DFT results

We ran PBE on AgHf [#129] and found that its formation energy is -0.12 eV per atom. We ran HSEsol on D023 zirconium trialuminide and found that its formation energy is -0.57 eV per atom. Experiment gives ZrAl3 (I4/mmm) a formation enthalpy of -206.4 kJ/mol (D023 tetragonal (tI16), 298 K, solution calorimetry in liquid Al). When aragonite CaCO3 [Pnma] is calculated with RPBE, the formation energy is -2.11 eV per atom. In experiments on CaCO3 (Pnma), the formation enthalpy is -1207 kJ/mol, or -2.502 eV/atom (orthorhombic). We ran PBE on AsCeRh [#62] and found that its formation energy is -1.13 eV per atom. When CsCl-type CsAu [Pm-3m] is calculated with r²SCAN0, the formation energy is -0.35 eV per atom. When orthorhombic zinc monoantimonide [#61] is calculated with RPBE, the formation energy is -0.05 eV per atom. Experimentally, ZnSb (Pbca) has a formation enthalpy of -3.5 kcal/mol (298 K). When MnNi [#123] is calculated with HSE06, the formation energy is -0.43 eV per atom. We ran vdW-DF-cx on Heusler Pd2SnTi [#225] and found that its formation energy is -0.63 eV per atom. We ran revTPSS on marcasite-type ruthenium diphosphide and found that its formation energy is -0.61 eV per atom. When beta-lead(IV) oxide [#136] is calculated with BLYP, the formation energy is -0.80 eV per atom. Experiment gives PbO2 (P42/mnm) a formation enthalpy of -277.4 kJ/mol (plattnerite, 298.15 K). We ran LAK on orthorhombic perovskite scandium orthoaluminate and found that its formation energy is -3.54 eV per atom. We ran PBE on BaHo2O5Zn [#62] and found that its formation energy is -2.88 eV per atom. When γ-InSe [R3m] is calculated with BLYP (remark: it relaxed far from the starting structure), the formation energy is -0.59 eV per atom. Experimentally, it has a formation enthalpy of -118 kJ/mol (rhombohedral, 298 K). When zircon-type LuPO4 [I41/amd] is calculated with MS2, the formation energy is -3.06 eV per atom. When it is measured, the formation enthalpy is -1956 kJ/mol (powder, 298.15 K, oxide-melt solution calorimetry). When zinc-blende cadmium(II) selenide is calculated with HSEsol, the formation energy is -0.73 eV per atom. Experimentally, CdSe (P63mc) has a formation enthalpy of -136.1 kJ/mol, or -0.7053 eV/atom (298 K). We ran revPBE on orthorhombic iron ditelluride and found that its formation energy is -0.13 eV per atom. In experiments on FeTe2 (Pnnm), the formation enthalpy is -17.2 kcal/mol (298 K). When CdCs2Ge3S8 [#19] is calculated with MS2, the formation energy is -0.80 eV per atom. We ran LAK on Heusler AlMn2V [#225] and found that its formation energy is -0.34 eV per atom. We ran r²SCANh on ottemannite ditin trisulfide and found that its formation energy is -0.49 eV per atom. When it is measured, the formation enthalpy is -263.6 kJ/mol, or -0.5464 eV/atom (orthorhombic, 298 K). We ran r²SCANh on mullite-type Bi2Ga4O9 and found that its formation energy is -1.85 eV per atom. We ran BEEF-vdW on ErSi [Cmcm] and found that its formation energy is -0.80 eV per atom. We ran LAK on CoCO3 [R-3c] and found that its formation energy is -1.50 eV per atom. Experimentally, CoCO3 (R-3c) has a formation enthalpy of -713 kJ/mol (298 K). We ran r2SCAN on Ir2La [#227] and found that its formation energy is -0.79 eV per atom. When V2GeC [P63/mmc] is calculated with PBE, the formation energy is -0.50 eV per atom.